DFT results

InAlSb2 in I-42d
functional: HSE06+D3
V/N: 30.6 Å³/atom

zircon (ZrSiO4)
functional: DFT (r2SCAN)
V/N: 10.9 Å³/atom
observed: volume = 10.88 Å³/atom (diffraction)

Rh4Zn2SnGe in P4/mmm
functional: r2SCAN+rVV10
V/N: 14.1 Å³/atom

K2Au3Te3 in R32
functional: DFT (r2SCAN)
V/N: 35.6 Å³/atom

Ba4PbZn2Ge3O14 in P21
functional: DFT (r2SCAN)
V/N: 16.8 Å³/atom

V2Ag6C in R-3m
functional: DFT (r2SCAN)
V/N: 15.2 Å³/atom

Cs2Pt3Ge4 in I4/mmm
functional: r2SCAN+rVV10
V/N: 24.0 Å³/atom

K16NiMo7O32 in Pm, no spin
functional: r2SCAN+U
V/N: 17.9 Å³/atom

LiIr2Te4 in P-3m1
functional: r2SCAN+rVV10
V/N: 22.5 Å³/atom

Te2SO7 in Pmn2_1
functional: r2SCAN+rVV10
V/N: 14.2 Å³/atom
observed: volume = 14.33 Å³/atom (diffraction)

GaSb3O6(PO4)2 in R-3m
functional: r2SCAN+rVV10
V/N: 12.5 Å³/atom

Sn2Te3 in R-3m
functional: DFT (r2SCAN)
V/N: 32.8 Å³/atom

CsRbAgNbS4 in C2/c
functional: r2SCAN+rVV10
V/N: 30.3 Å³/atom

pyrite-type MgSe2
functional: r2SCAN+rVV10
V/N: 22.2 Å³/atom

Mg3Rh2Pd2Bi in P4/nmm
functional: DFT (r2SCAN)
V/N: 18.0 Å³/atom

Mo7Si15BAsO48 in P1
functional: r2SCAN+U
V/N: 11.8 Å³/atom